DFT results

Within hybrid DFT (HSE06), ordered Zn0.5Hg0.5S0.5Te0.5 [Pmm2, no. 25] is found to have a calculated band gap of 0.54 eV.

Within optB88-vdW, HfSnPtSe6 [R3, no. 146] (at 4.5 GPa) is found to have a calculated band gap of 0.20 eV.

V4WRu [P4/mmm, no. 123] was studied in r2SCAN+SOC, where its calculated band gap equals 0.00 eV.

silver orthothiophosphate [Pmn21, no. 31] (+1% biaxial strain in the (100) plane) was studied in SCAN+rVV10, where its calculated band gap equals 1.36 eV. When unstrained Ag3PS4 (Pmn21) is measured, the band gap is 2.43 eV (powder, diffuse reflectance).